Formula & Space group & System & Method & Remark & Result & expt. \\
\hline
lacunar spinel GaMo$_4$Se$_8$ & - & +1% equibiaxial strain in (111) & r2SCAN & doubtful: the cells may differ in a second way, such as a distortion that only some of them made, so their differences needn't come from the stated change & net magnetization 0.08 μB per atom & - \\
rhombohedral EuCO$_3$ & R3m, No. 160 & at 3 GPa & PBE & - & ΔV/V$_0$ -5.506 % & - \\
orthorhombic TiSiO$_4$ & Cmmm, No. 65 & +2% equibiaxial strain in (001), other strain components zero & r2SCAN & - & ΔE vs. the undeformed cell 11.32 meV/atom; avg. in-plane stress (+ = tension) 10.05 GPa & - \\
orthorhombic Zr$_3$ScSi$_4$ & Imm2, No. 44 & +3% equibiaxial strain in (001) & PBE & - & electronic density of states near the Fermi level (within about 0.2 eV) 0.506 states/eV per atom; ΔE vs. the undeformed cell 26.08 meV/atom; avg. in-plane stress (+ = tension) 7.593 GPa & - \\
trigonal GeSi$_5$ & P3m1, No. 156 & +1.5% equibiaxial strain in (0001) & GFN1-xTB (tight binding) & - & calculated bandgap 0.41 eV & - \\
trigonal Te & P3121 & -2.25% uniaxial strain along [11-20] & PBE & - & lowest zone-center optical phonon frequency (negative if imaginary) 79.46 cm^-1 & - \\
tetragonal PdFe$_2$Ru & P4/mmm, No. 123 & - & PBEsol & not the ground state; without LO-TO splitting & highest-frequency Γ mode without LO–TO splitting 238 cm^-1 & - \\
La2FeAlO6 & P4/mmm & - & SevenNet-l3i5 (machine-learned potential) & - & V/N 11.6 Å³/atom & - \\
hexagonal Fe$_2$SeTe & P-6m2, No. 187 & -1.5% uniaxial strain parallel to [1-100] & PBEsol & - & V/N 16.0 Å³/atom & - \\
trigonal AlGaSb$_2$ & P3m1, No. 156 & - & PBEsol & - & elastic stiffness constant C$_{44}$ 22.85 GPa; VRH Poisson's ratio 0.267; Vickers hardness (empirical model) 4.383 GPa; speed of sound (longitudinal, polycrystalline) 4.327 km s⁻¹; isotropic aggregate V$_S$ 2.439 km s⁻¹; Θ$_D$ (elastic) 263.1 K & Al0.5Ga0.5Sb (alloy, F-43m): Knoop hardness 335 kgf/mm² (polycrystal) \\
ScN & P63mc & on the lattice of InN & PBEsol & - & compression modulus 100 GPa & ScN (Fm-3m): bulk modulus 221 GPa (powder, synchrotron XRD in a diamond anvil cell to 53.9 GPa) \\
rhombohedral Co$_3$Ru$_2$Si$_{10}$ & R-3m, No. 166 & - & PBE & - & V/N 13.7 Å³/atom & - \\
tetragonal ZrHfSr$_2$O$_6$ & P4/mmm, No. 123 & - & PBEsol & - & V/N 14.0 Å³/atom & - \\
rhombohedral AlScO$_3$ & R32, No. 155 & -2% uniaxial strain parallel to [0001] & vdW-DF & - & calculated bandgap 4.36 eV & - \\
tetragonal Nb$_2$EuO$_6$ & P4/mmm, No. 123 & +2% axial strain along [001] at fixed cross-section & PBEsol & - & net magnetization 0.74 μB per atom & - \\
tetragonal CeCsO$_2$ & P4/mmm, No. 123 & +2% axial strain along [001] at fixed cross-section & LDA & doubtful & electronic density of states near the Fermi level (within about 0.2 eV) 1.237 states/eV per atom; spin polarization around the Fermi energy 53.85 % & - \\